DFT-r2SCAN gives CoZr₃ (I4̄2m) a volume of 20 Å³/atom. Experiment gives CoZr3 (Cmcm) a volume of 19.83 Å³/atom (diffraction).

DFT-r2SCAN predicts that MnTi₆As₂ (P6̄2m) has a volume of 16 Å³/atom.